{"formula": "CdSb", "sg": "Pbca", "xc": "r2SCAN+D3", "static k value": 28.9, "experimental value": "static permittivity = 16.4"}
{"formula": "K2Te", "sg": "Fm-3m", "xc": "revPBE+D3", "mean atomic volume [Å3/atom]": 44.3, "experimental value": "volume = 46.50 Å³/atom (diffraction)"}